| formula | space group | case | theory | remark | result | experimental value |
|---|---|---|---|---|---|---|
| ScInAl₂N₄ | No. 10 | - | GGA-PBE | doubtful | mean electron effective mass 0.56 electron masses | - |
| BaSrCu₄O₄ | No. 119 | - | GGA-PBEsol | - | density 5.856 g/cm³; mean distance to the nearest neighbour 1.968 Å; lattice constant a 5.579 Å; lattice constant c 9.895 Å; mean distance from Sr to its 6 nearest neighbours 2.674 Å; mean distance from Ba to its 6 nearest neighbours 2.732 Å | - |
| B2 KCl | Pm-3m | (110) surface, 8.1 Å film | PBE+D4 | - | electron affinity 1.27 eV | KCl (Fm-3m): electron affinity 0.38 eV (single crystal, additively coloured crystal with K colloids, 300-450 C, assuming metal work function 2.2 eV, electronic conductivity temperature dependence) |
| Ni₄Mn₃Al | No. 229 | - | GGA-PBEsol | - | density of states within about 0.4 eV of the Fermi level 0.793 states/eV per atom; spin polarisation near the Fermi level -31.98 %; largest spin moment on one atom 3.310 μB | - |
| InGa₂AlSb₄ | No. 8 | - | SevenNet-l3i5 (machine-learned potential) | - | shear modulus (Hill average) 16.37 GPa; Young's modulus (Hill average) 42.29 GPa; Poisson's ratio (Hill average) 0.292; Vickers hardness (empirical estimate) 2.472 GPa; longitudinal speed of sound in a polycrystal 3.313 km/s; transverse speed of sound in a polycrystal 1.796 km/s | - |
| VGe₂Sb | No. 160 | (112̄0) surface, 3.6 Å film | LDA+SOC | doubtful: it includes the strain energy of another functional's geometry | surface energy 0.91 J/m² | - |
| HfVSi₄ | No. 38 | (010) surface, 8.9 Å film | GGA-PBE | - | density of states within about 0.2 eV of the Fermi level 0.506 states/eV per atom | - |
| MgCdSe₂ | No. 156 | (112̄0) surface, 8.6 Å film | HSE06@PBE | - | ionization potential 6.66 eV | - |
| AlNbN₂ | No. 166 | (112̄0) surface, 8.7 Å film | r²SCAN | - | work function 3.36 eV | - |
| FePd | R-3m | neutral Fe vacancy, 32-atom cell | GGA-PBE | - | density of states within about 0.4 eV of the Fermi level 1.000 states/eV per atom; spin polarisation near the Fermi level -64.62 %; net spin moment of the cell 48.52 μB; largest spin moment on one atom 3.018 μB | - |
| InGaAl₄As₆ | No. 3 | neutral Ga self-interstitial, 24-atom cell, from the pure elements | GGA-PBEsol | doubtful | formation energy 2.47 eV | - |
| Sn₂GeSi | No. 160 | - | GGA-PBEsol | without LO-TO splitting | highest zone-center phonon frequency 329 cm⁻¹ | - |
| D03 triiron silicide | - | (110) surface, 5.9 Å film | GGA-PBE | - | net magnetic moment 1.57 μB per atom | - |
| Cd₂Hg₃SeTe₄ | No. 44 | (100) surface, 6.8 Å film | GGA-PBEsol | - | mean distance to the nearest neighbour 2.720 Å; distance between the film's outermost nuclei 4.994 Å; shortest distance between two atoms 2.612 Å | - |
| PbZnTe₂ | No. 186 | two-dimensional structure, 1 layer | DFT-LDA | - | theoretical smallest direct gap 1.475 eV | - |
| TiPtPd₂Si₄ | No. 6 | neutral Pd-on-Ti antisite, 32-atom cell, from the pure elements | GGA-PBE | doubtful: it includes the strain energy of another functional's geometry | formation energy 1.30 eV | - |
| TiGe2O6 | C2 | (001) surface, 17.3 Å film | GGA-PBEsol | - | surface energy 0.71 J/m² | - |
| GeSn₅N₈ | No. 6 | - | r²SCAN | - | mean electron effective mass 0.14 electron masses | - |
| Ta₃Ti | No. 225 | - | EAM (force field) | - | volume 17.9 Å³ per atom | - |
| hcp ruthenium metal | - | - | GGA-PBE | - | lattice constant a 2.719 Å; lattice constant c 4.283 Å; density 12.24 g/cm³; mean distance to the nearest neighbour 2.656 Å; shortest distance between two atoms 2.656 Å | a = 2.704, c = 4.278 Å (powder, X-ray diffraction), density 12.41 g/cm³ (hcp, 298 K, uncertain) |
| Hf₂ZrTiO₈ | No. 35 | (010) surface, 6.8 Å film | GGA-PBE | - | electron affinity 3.87 eV | - |
| vanadium monoselenide | - | film, in (112̄0) orientation,, about 7 Å thick | GGA-PBE | not the ground state | work function 4.31 eV | - |
| C49 titanium disilicide | - | - | GGA-PBEsol | - | lattice constant a 3.516 Å; lattice constant b 13.35 Å; lattice constant c 3.556 Å; density 4.140 g/cm³; mean distance to the nearest neighbour 2.486 Å; shortest distance between two atoms 2.394 Å | density 3.9 g/cm³ (C49); TiSi2 (Cmcm): a = 3.55, b = 13.49, c = 3.55 Å (film, X-ray diffraction, on the paper's own axes) |
| Ti₂NbN₃ | No. 139 | (001) surface, 6.4 Å film | GGA-PBE | doubtful: it includes the strain energy of another functional's geometry | surface energy 1.30 J/m² | - |
| YSc₂N₃ | No. 123 | neutral Y vacancy, 48-atom cell | DFT-LDA | - | mean outward shift of the defect site's first shell of neighbours 0.082 Å; largest shift of a host atom 0.114 Å | - |
| PbCdTe2 | R3m | sheet, 1 layer | r2SCAN+D3(BJ) | - | theoretical band gap 1.24 eV | - |
| WAu | No. 221 | - | LAK | - | density of states within about 0.4 eV of the Fermi level 1.065 states/eV per atom | - |
| Hg₃ZnSe₂Te₂ | No. 1 | - | AM05 | - | theoretical gap between filled and empty levels 0.000 eV | - |
| zinc-blende cadmium(II) oxide | - | (110) surface, 10.8 Å film | RPBE | - | electron affinity 5.05 eV | - |
| Pd₃Sb₂Se₂ | No. 12 | - | PET-OMAD-S (machine-learned potential) | - | formation energy -0.36 eV per atom | - |
| Nb₃CN₂ | No. 71 | - | GGA-PBEsol | - | lattice constant a 3.106 Å; lattice constant b 4.389 Å; lattice constant c 9.416 Å; density 8.248 g/cm³; mean distance to the nearest neighbour 2.174 Å; shortest distance between two atoms 2.151 Å | - |
| BaSrZr₂O₆ | No. 25 | - | GGA-PBEsol | doubtful | hole mass (harmonic mean over directions) 1.276 m_e | - |